First-principles data

HSE gives phosphorus pentabromide (space group Pbcm, #57) a computed widest band gap in the vicinity of the Fermi level of 2.701 eV and a computed HOMO-LUMO energy gap ΔEHL of 2.701 eV.

HISS predicts that Ga_Ge in Cs3GeF7 (space group P4/mbm, #127) (1 of 4 replaced) has a computed widest band gap in the vicinity of the Fermi level of 7.994 eV, a computed HOMO-LUMO energy gap ΔEHL of 0.000 eV, a total spin magnetic moment of the cell of 1 μB and a largest on-site spin moment of 0.238 μB.

LDA gives Te_As in ordered Ga0.75Al0.25P0.5As0.5 (space group P-4m2, #115) (1 of 8 replaced) a computed widest band gap in the vicinity of the Fermi level of 0.931 eV and a computed HOMO-LUMO energy gap ΔEHL of 0.000 eV.

As measured, undoped ZnSiAs2 (chalcopyrite, I-42d) has a band gap of 1.7 eV (298 K). r2SCAN+rVV10 predicts that Hf_Zn in chalcopyrite zinc silicon arsenide (space group I-42d, #122) (x_Hf = 25%) (remark: doubtful: the moment doesn't fit the electron count, so bands are partly filled on this k-mesh) has a computed widest band gap in the vicinity of the Fermi level of 0.766 eV and a computed HOMO-LUMO energy gap ΔEHL of 0.000 eV.

HSE predicts that NbSi7N8O4 (space group P1, #1) (near configuration) has a computed widest band gap in the vicinity of the Fermi level of 2.279 eV, a computed HOMO-LUMO energy gap ΔEHL of 2.033 eV and a pair interaction energy (negative = attractive) of -0.879 eV.

SOGGA predicts that Bi_Te in K2SnSeTe (space group P21/m, #11) (x_Bi = 25%) (remark: doubtful) has a computed widest band gap in the vicinity of the Fermi level of 0.533 eV.

When undoped Cu2ZnGeS4 (kesterite, I-4) is measured, the band gap is 1.85 eV (direct). HSE gives W_Ge in kesterite-type copper zinc germanium sulfide (1 of 4 replaced) a computed widest band gap in the vicinity of the Fermi level of 1.185 eV, a computed HOMO-LUMO energy gap ΔEHL of 1.185 eV, a total spin magnetic moment of the cell of 2 μB and a largest on-site spin moment of 1.163 μB.

HSE gives Sc3Al3WO12 (space group R3, #146) a computed widest band gap in the vicinity of the Fermi level of 4.903 eV and a computed HOMO-LUMO energy gap ΔEHL of 4.903 eV.

HSE gives neutral Cu_i in SnGe4O9 (space group C2, #5) (28 atoms per supercell) a computed widest band gap in the vicinity of the Fermi level of 1.938 eV, a computed HOMO-LUMO energy gap ΔEHL of 0.976 eV, a total spin magnetic moment of the cell of 1 μB and a largest on-site spin moment of 0.161 μB.

HSE gives neutral V_O (site 5 of 5) in H2InPO5 (space group P-1, #2) (36 atoms per supercell) a computed widest band gap in the vicinity of the Fermi level of 4.750 eV and a computed HOMO-LUMO energy gap ΔEHL of 4.750 eV.

HSE gives neutral V_O (site 4 of 4) in CaMg2Ti2O7 (space group Imm2, #44) (24 atoms per supercell) a computed widest band gap in the vicinity of the Fermi level of 3.106 eV, a computed HOMO-LUMO energy gap ΔEHL of 0.000 eV, a total spin magnetic moment of the cell of 2 μB and a largest on-site spin moment of 0.684 μB.

Experiment gives MgO2 (Pa-3) an optical gap of 4.41 eV (nanostructure, UV-Vis absorption). HSE predicts that Ge_Mg in pyrite-type magnesium peroxide (1 of 16 replaced) has a computed widest band gap in the vicinity of the Fermi level of 3.871 eV and a computed HOMO-LUMO energy gap ΔEHL of 3.871 eV.

r²SCAN gives In_Mg in ordered MgSn0.5Ge0.5N2 (space group Pmn21, #31) (1 of 8 replaced) a computed widest band gap in the vicinity of the Fermi level of 1.602 eV and a computed HOMO-LUMO energy gap ΔEHL of 0.000 eV.

r²SCAN gives neutral V_Se (next to 2 Hf and 1 Zr) in a sheet of Hf2ZrSe6 (27 atoms per supercell) a computed widest band gap in the vicinity of the Fermi level of 1.353 eV and a computed HOMO-LUMO energy gap ΔEHL of 0.000 eV.

HSE predicts that P_S (site 6 of 6) in MgPb3Sn2S6 (space group P3m1, #156) (1 of 18 replaced) (remark: doubtful: the cells may differ in a second way, such as a distortion that only some of them made, so their differences needn't come from the stated change) has a computed widest band gap in the vicinity of the Fermi level of 0.343 eV and a computed HOMO-LUMO energy gap ΔEHL of 0.000 eV.

SCAN+rVV10 gives neutral V_S in Cd3STe2 (space group Imm2, #44) (30 atoms per supercell) a computed widest band gap in the vicinity of the Fermi level of 1.288 eV and a computed HOMO-LUMO energy gap ΔEHL of 1.288 eV.

DD-RSH-CAM gives neutral P_Ag in RbKAgP (space group Amm2, #38) (32 atoms per supercell) a computed widest band gap in the vicinity of the Fermi level of 1.598 eV and a computed HOMO-LUMO energy gap ΔEHL of 1.598 eV.

RS-DDH predicts that As_Sb in Lu3Au3Sb4 (space group I-43d, #220) (1 of 16 replaced) has a computed widest band gap in the vicinity of the Fermi level of 0.842 eV and a computed HOMO-LUMO energy gap ΔEHL of 0.842 eV.

HSE gives YSc3In2N6 (space group P2/m, #10) a computed widest band gap in the vicinity of the Fermi level of 1.927 eV and a computed HOMO-LUMO energy gap ΔEHL of 1.927 eV.

N12 gives LiZn2GaSe4 (space group I-42m) a computed widest band gap in the vicinity of the Fermi level of 1.734 eV and a computed HOMO-LUMO energy gap ΔEHL of 1.734 eV.

In the lab, undoped ZrO2 (P21/c) shows a band gap of 5.5 eV. r²SCAN gives Ca_Zr in monoclinic zirconia (1 of 8 replaced) a computed widest band gap in the vicinity of the Fermi level of 3.424 eV and a computed HOMO-LUMO energy gap ΔEHL of 0.659 eV.

HSE predicts that neutral V_In (site 1 of 4) in In4Ga2PAs5 (space group Pmm2, #25) (24 atoms per supercell) has a computed widest band gap in the vicinity of the Fermi level of 0.421 eV and a computed HOMO-LUMO energy gap ΔEHL of 0.000 eV.

B3PW91 gives S substituting for O (site 8 of 8) in MgSn3Zn4O8 (space group Pm) (1 in 16) a computed widest band gap in the vicinity of the Fermi level of 2.708 eV and a computed HOMO-LUMO energy gap ΔEHL of 2.708 eV.

r2SCAN0 predicts that neutral He_i in Fr2Se3 (space group Cc, #9) (30 atoms per supercell) has a computed widest band gap in the vicinity of the Fermi level of 2.563 eV and a computed HOMO-LUMO energy gap ΔEHL of 2.563 eV.